Calculated properties

A sheet of ordered In0.75Ga0.25Se [Cm] (2 layers) was studied in PBEsol+D3 (remark: doubtful), where its electron affinity (EA) equals 4.75 eV. Within PBEsol, the (001) surface of AlTaO4 [C2/m] (6.2 Å film) is found to have an ionization potential (IP) of 6.87 eV. Within PBEsol, the (010) surface of MgCdZn2O4 [Amm2] (3.9 Å film) is found to have a work function φ of 5.67 eV. Within r2SCAN+D3(BJ), O substituting for H in KRbH2 [P4/mmm] (25% O) is found to have a net spin magnetisation per cell of 1 Bohr magnetons and a maximum spin magnetic moment on a single atom of 0.373 Bohr magnetons. Hf2ZrTiO8 [I-4] was studied in PET-MAD-S 1.6+D3(BJ) (machine-learned potential), where its enthalpy of mixing ΔH_mix from the I-42m end members Hf3TiO8 and Zr3TiO8 equals -0.640 meV atom⁻¹. Within PBE, a neutral Fe-on-Bi antisite (FeBi) (site 1 of 2) in ScBi2FeO6 [R3] (30-atom cell, from the pure elements) is found to have an energy of formation of 1.43 eV. A sheet of Ta2PdSe6 [C2/m] (1 layer) was studied in rev-vdW-DF2, where its formation enthalpy equals -0.60 eV/atom. Within PBE, a (100) slab of RuNiSi4 [C2/m] (18.8 Å film) is found to have a surface energy γ of 1.18 J/m2. Within PBEsol, a neutral Y vacancy in M'-YTaO4 [P2/c] (24-atom cell) is found to have a net spin magnetisation per cell of 3.001 Bohr magnetons and a maximum spin magnetic moment on a single atom of 0.462 Bohr magnetons. A (11-20) slab of Si2CGe [P3m1] (6.9 Å film) was studied in optB88-vdW (remark: doubtful: it includes the strain energy of another functional's geometry), where its surface energy γ equals 0.45 J/m2. A sheet of BiSbSeTe2 [C2/m] (1 layer) was studied in HSE06@PBE, where its electron affinity (EA) equals 4.21 eV. Within WC, YInN2 [P4/mmm] (remark: doubtful) is found to have a density of states within about 0.2 eV of the Fermi energy of 0.028 states/eV per atom. Within PBE, ZrTi2N3 [Immm] (remark: without LO-TO splitting) is found to have a highest-frequency Γ mode without LO–TO splitting of 558 cm-1. rhombohedral molybdenum diboride was studied in PBEsol, where its length of lattice vector a equals 3.003 Å and its c equals 20.80 Å. Experiment gives it a = 3.01 Å (synchrotron XRD at 0.3 GPa). Within PBE, a (111) slab of fluorite-type PtSn2 (11.3 Å film) is found to have a work function φ of 4.13 eV. rocksalt tin(II) telluride was studied in AM05, where its calculated E_LUMO − E_HOMO equals 0.117 eV. Within MACE-MPA-0 (machine-learned potential), Pb2CGe [R3m] is found to have a formation enthalpy of 0.93 eV/atom. A neutral C-site vacancy (VC) (site 3 of 3) in Si5C3 [P1] (32-atom cell) was studied in LDA, where its density of states within about 0.4 eV of the Fermi energy equals 0.133 states/eV per atom. Within PBE+D3(BJ), a neutral Te vacancy (site 2 of 5) in Mg2Cd3Te5 [Cm] (30-atom cell, from the pure elements) (remark: doubtful: it includes the strain energy of another functional's geometry) is found to have an energy of formation of 3.20 eV. A neutral O vacancy (next to 2 Ti) in Ba4Ti2PtO10 [Cmce] (34-atom cell) was studied in PBEsol (remark: doubtful: the moment doesn't fit the electron count, so bands are partly filled on this k-mesh), where its net spin magnetisation per cell equals 1.806 Bohr magnetons and its maximum spin magnetic moment on a single atom equals 0.241 Bohr magnetons. Within PBE, HfGeO4 [Cmmm] is found to have a volume per atom of 11.3 Å³/atom. When HfGeO4 (I41/a) is measured, the volume is 10.34 Å³/atom (diffraction). An Y atom occupying a Mg lattice site (YMg) in ordered Mg0.25Zn0.75O [P3m1] (1 in 4) was studied in PET-OMat-S (machine-learned potential), where its substitution energy equals -0.63 eV. A (11-20) slab of CoPd [R-3m] (9.4 Å film) was studied in MEAM (force field), where its surface energy γ equals 2.04 J/m2. Within PBE, a (11-20) slab of WC-type tantalum monocarbide (6.0 Å film) is found to have a work function φ of 4.04 eV. In the lab, TaC (Fm-3m) shows a work function of 3.93 eV (298 K).